With SevenNet-l3i5 (machine-learned potential), we obtain for MgPb₂Se₃ (P3̄m1) (remark: without LO-TO splitting) an ω_max(Γ) of 216 cm-1.

With hybrid DFT (HSE06), we obtain for C₂PSbZr₄ (P6̄m2) (remark: without LO-TO splitting) an ω_max(Γ) of 529 cm-1.

With DFT (r2SCAN), we obtain for theta-alumina (remark: without LO-TO splitting) an ω_max(Γ) of 848 cm-1. In experiments on Al2O3 (corundum, R-3c), the highest zone-centre phonon is 751 cm⁻¹ (ceramic, Raman backscattering).

With DFT (r2SCAN), we obtain for Ba₂BiO₆Os (R3̄) ([11̄00] axis strained uniaxially by +1.5%) (remark: not the ground state; without LO-TO splitting) an ω_max(Γ) of 728 cm-1.

Calculations on Nb₆V (C2/m) with DFT (PBEsol) (remark: without LO-TO splitting) yield an ω_max(Γ) of 213 cm-1.

With DFT (r2SCAN), we obtain for BaAg2As2 (I4/mmm) (remark: without LO-TO splitting) an ω_max(Γ) of 183 cm-1.

With BEEF-vdW, we obtain for As₄Au₂Ba₃Zn₂ (P3̄m1) (remark: doubtful: differences from other cells or methods may come from unequal k-meshes, smearings or other settings; without LO-TO splitting) an ω_max(Γ) of 187 cm-1.

Calculations on IrNb₂Pt₅ (I4/mmm) with DFT (PBEsol) (remark: without LO-TO splitting) yield an ω_max(Γ) of 174 cm-1.